DFT results

Task: estimate the HSE06 result for rhombohedral MgTe (R3m).
Answer: calculated band-gap energy 3.26 eV
Experimentally, MgTe (phase not stated) has a band gap of 3.5 eV (approximate value).

Q: What does PBEsol give for monoclinic In4GeO8 (C2/m)?
A: The bulk elastic modulus is 70 GPa.

Q: What does r2SCAN give for La2O2Te (I4/mmm) (+2.25% uniaxial strain along [110]) (remark: without LO-TO splitting)?
A: The highest phonon wavenumber at q = 0 (without LO–TO splitting) is 422 1/cm.

Task: estimate the HSE06 result for Fe2Ga2S5 (P-3m1) (+2.4% uniaxial strain along [11-20]) (remark: not the ground state).
Answer: magnetic moment per atom 0.89 Bohr magnetons per atom

Task: estimate the HSE06 result for cubic Au4Mg3In5 (P-43m).
Answer: heat of formation -0.38 eV atom⁻¹

Task: estimate the DD-RSH-CAM result for tetragonal MgZn2O3 (I4/mmm) (under 1.5 GPa pressure).
Answer: calculated band-gap energy 4.80 eV
In experiments on MgZn2O3 (alloy, P63mc), the band gap is 3.99 eV (film, optical transmission).

Task: estimate the HSE12 result for tetragonal WFe3Si2 (P4/mmm).
Answer: lowest zone-centre optic mode frequency (negative when imaginary) 114.2 1/cm

Task: estimate the MS1 result for tetragonal LaCoSi (I41md) (lattice parameters set to LaPdSi values).
Answer: calculated band-gap energy 0.00 eV